Calculated properties

When orthorhombic K<sub>3</sub>LiO<sub>7</sub>P<sub>2</sub> (space group C222<sub>1</sub>) is calculated with HSE06, the high-frequency dielectric constant ε<sub>∞</sub> is 2.28, the refr. index is 1.51, the birefringence is 0.011, the normal-incidence reflectance below the band gap is 0.041 and the α<sub>e</sub> is 13.4 Å³ per formula unit.

When monoclinic BaCu<sub>2</sub>F<sub>8</sub> (space group C2) is calculated with r2SCAN, the high-frequency dielectric constant ε<sub>∞</sub> is 3.50, the ionic dielectric constant is 3.35, the refr. index is 1.87, the birefringence is 0.286, the normal-incidence reflectance below the band gap is 0.092 and the α<sub>e</sub> is 17.9 Å³ per formula unit.

We ran r2SCAN on orthorhombic Mg<sub>2</sub>O<sub>4</sub>Pd (space group Imma) and found that its high-frequency dielectric constant ε<sub>∞</sub> is 4.92, its ionic dielectric constant is 4.06, its refr. index is 2.22, its birefringence is 0.515, its normal-incidence reflectance below the band gap is 0.143 and its α<sub>e</sub> is 10.3 Å³ per formula unit.

We ran HSE06 on orthorhombic Br<sub>3</sub>FeTl (space group Pnma) and found that its high-frequency dielectric constant ε<sub>∞</sub> is 4.57, its refr. index is 2.14, its birefringence is 0.015, its normal-incidence reflectance below the band gap is 0.132 and its α<sub>e</sub> is 17.9 Å³ per formula unit.

We ran HSE06 on monoclinic strontium metaborate (space group P2<sub>1</sub>/c) and found that its high-frequency dielectric constant ε<sub>∞</sub> is 2.84, its refr. index is 1.68, its birefringence is 0.016, its normal-incidence reflectance below the band gap is 0.065 and its α<sub>e</sub> is 6.39 Å³ per formula unit. In experiments on SrB2O4 (Pbcn), the refractive index is 1.65 (powder, at 589 nm, middle principal value, grain immersion).

When CoZrF6 (space group R-3m) is calculated with r²SCAN+U and HSE06 (remark: has imaginary modes), the high-frequency dielectric constant ε<sub>∞</sub> is 2.06, the ionic dielectric constant is 3.49, the refr. index is 1.44, the birefringence is 0.004, the normal-incidence reflectance below the band gap is 0.032 and the α<sub>e</sub> is 8.24 Å³ per formula unit.

We ran r2SCAN on Cs2PbO3 (space group Cmcm) and found that its high-frequency dielectric constant ε<sub>∞</sub> is 3.70, its refr. index is 1.92, its birefringence is 0.162, its normal-incidence reflectance below the band gap is 0.100, its α<sub>e</sub> is 15.3 Å³ per formula unit and its maximum polar LO phonon wavenumber is 602 cm-1.

When cubic AlO<sub>6</sub>RuSr<sub>2</sub> (space group Fm-3m) is calculated with r²SCAN and HSE06, the high-frequency dielectric constant ε<sub>∞</sub> is 5.17, the ionic dielectric constant is 17.6, the refr. index is 2.27, the birefringence is 0.000, the normal-incidence reflectance below the band gap is 0.151 and the α<sub>e</sub> is 15.8 Å³ per formula unit.

We ran HSE06 on Ba7SrTi8O24 (space group I4mm) and found that its high-frequency dielectric constant ε<sub>∞</sub> is 4.99, its refr. index is 2.23, its birefringence is 0.098, its normal-incidence reflectance below the band gap is 0.145 and its α<sub>e</sub> is 70.0 Å³ per formula unit.

We ran r2SCAN on monoclinic F<sub>12</sub>ThZr<sub>2</sub> (space group C2/m) and found that its high-frequency dielectric constant ε<sub>∞</sub> is 2.57, its ionic dielectric constant is 8.58, its refr. index is 1.60, its birefringence is 0.026, its normal-incidence reflectance below the band gap is 0.054 and its α<sub>e</sub> is 16.9 Å³ per formula unit.

When orthorhombic Bi<sub>2</sub>O<sub>5</sub>V (space group Ama2) is calculated with r²SCAN+U and HSE06 (remark: has imaginary modes), the high-frequency dielectric constant ε<sub>∞</sub> is 5.56, the refr. index is 2.36, the birefringence is 0.085, the normal-incidence reflectance below the band gap is 0.163, the α<sub>e</sub> is 16.1 Å³ per formula unit and the maximum polar LO phonon wavenumber is 949 cm-1.

We ran r2SCAN on orthorhombic BiMg<sub>2</sub>O<sub>6</sub>V (space group Pnma) and found that its high-frequency dielectric constant ε<sub>∞</sub> is 3.77, its ionic dielectric constant is 8.31, its refr. index is 1.94, its birefringence is 0.147, its normal-incidence reflectance below the band gap is 0.103 and its α<sub>e</sub> is 15.1 Å³ per formula unit.

We ran r²SCAN and r²SCAN+rVV10 on monoclinic Ba<sub>6</sub>SSe<sub>3</sub>Te<sub>2</sub> (space group C2/m) and found that its high-frequency dielectric constant ε<sub>∞</sub> is 4.97, its ionic dielectric constant is 7.73, its refr. index is 2.23, its birefringence is 0.005, its normal-incidence reflectance below the band gap is 0.145 and its α<sub>e</sub> is 61.7 Å³ per formula unit.

We ran r²SCAN and r²SCAN+rVV10 on monoclinic CH<sub>3</sub>N<sub>4</sub>NaO<sub>2</sub> (space group P2<sub>1</sub>/c) and found that its high-frequency dielectric constant ε<sub>∞</sub> is 2.43, its ionic dielectric constant is 1.67, its refr. index is 1.56, its birefringence is 0.228, its normal-incidence reflectance below the band gap is 0.048 and its α<sub>e</sub> is 8.20 Å³ per formula unit.

When monoclinic Rb<sub>2</sub>C<sub>6</sub>O<sub>4</sub>Br<sub>2</sub>·2H<sub>2</sub>O (space group P2<sub>1</sub>/c) is calculated with r²SCAN and r²SCAN+rVV10, the high-frequency dielectric constant ε<sub>∞</sub> is 3.04, the ionic dielectric constant is 2.39, the refr. index is 1.74, the birefringence is 0.230, the normal-incidence reflectance below the band gap is 0.073 and the α<sub>e</sub> is 26.5 Å³ per formula unit.

When rhombohedral BaK<sub>2</sub>Mo<sub>2</sub>O<sub>8</sub> (space group R-3m) is calculated with HSE06, the high-frequency dielectric constant ε<sub>∞</sub> is 2.87, the refr. index is 1.69, the birefringence is 0.049, the normal-incidence reflectance below the band gap is 0.066 and the α<sub>e</sub> is 20.4 Å³ per formula unit.